Simulation summary

- K3Mn2CoP3 (space group Pmmn): r²SCAN heat of formation -0.55 eV atom⁻¹
- knebelite (MnFeSiO4): r2SCAN+U crystallographic density Dx 4.27 g/cc, decomposition energy ΔEd (compound minus competing phases) 12 meV/atom [experiment: density 4.249 g/cm³ (olivine, 298 K, X-ray diffraction)]
- NaAsTeO6 (space group P312): AFQMC on cohesion (against r2SCAN) change in cohesive energy on going from DFT to auxiliary-field QMC 0.00 eV atom⁻¹
- RbLuMg3Se5 (space group R3m): r2SCAN+rVV10 heat of formation -1.65 eV atom⁻¹
- TiVO4 (space group Cmmm), u: 4.0, double counting: following, kelvin: 600: PBEsol+DMFT at 600 K with U = 4 eV, paramagnetic band gap of the paramagnetic state from DMFT 0.0 eV, maximum persistent local magnetic moment along one axis in the paramagnetic state (DMFT) 0.9 μB, max. local √⟨m_z²⟩ (DMFT) 1.56 μB
- PrAcI6 (space group P-6): r²SCAN mean atomic volume 41.7 A^3/atom
- SrMoO4 (strontium molybdate(VI)) (space group I41/amd): GGA-PBE mean atomic volume 17.3 A^3/atom [experiment: SrMoO4 (I41/a): volume 14.71 Å³/atom (diffraction)]
- ZnThTa2O8 (space group P2): r²SCAN calculated energy band gap 4.39 eV